Calculated properties

When BaSrLaRuO6 [No. 146] is calculated with PBE, the average volume per atom is 16 Å^3/atom.
We ran r2SCAN on ZrTi2VSi4 [No. 25] (at p = 8 GPa) and found that its average volume per atom is 15 Å^3/atom.
When hexagonal close-packed rubidium is calculated with SevenNet-l3i5 (machine-learned potential), the average volume per atom is 91 Å^3/atom. Experiment gives Rb (Im-3m) a volume of 88.56 Å³/atom (90 K, diffraction).
When W3NbSe3Te5 [No. 6] is calculated with PBE+D3(BJ), the average volume per atom is 23 Å^3/atom.
When MoBiBr [P-6m2] is calculated with PBE+D3(BJ), the average volume per atom is 23 Å^3/atom.
We ran r2SCAN on NaSn3 [Pm-3m] (+1.2% uniaxial strain along [001]) and found that its average volume per atom is 26 Å^3/atom.
When TiW4 [No. 69] is calculated with EAM (force field), the average volume per atom is 16 Å^3/atom.
We ran PBE on VNbCN [No. 187] and found that its average volume per atom is 12 Å^3/atom.
When Fe3CoNi8 [No. 47] is calculated with EAM (force field), the average volume per atom is 11 Å^3/atom.
We ran r2SCAN on Ge11Si [Cm] and found that its average volume per atom is 23 Å^3/atom.
We ran LDA on Li2PdI6 [No. 139] (at p = 0.5 GPa) and found that its average volume per atom is 31 Å^3/atom.
We ran PBEsol on Y2Sc5GaN8 [No. 21] and found that its average volume per atom is 12 Å^3/atom.
We ran PBEsol on Ge3SSe2 [No. 71] and found that its average volume per atom is 21 Å^3/atom.
When NbP (niobium phosphide) [No. 109] (at p = 4 GPa) is calculated with PBE, the average volume per atom is 16 Å^3/atom.
We ran PET-OMAD-S+D3(BJ) (machine-learned potential) on W2SeTe3 [P3m1] (at 4.5 GPa) and found that its average volume per atom is 21 Å^3/atom.
We ran LDA on NbSn2S6 [No. 164] (at p = 6 GPa) and found that its average volume per atom is 18 Å^3/atom.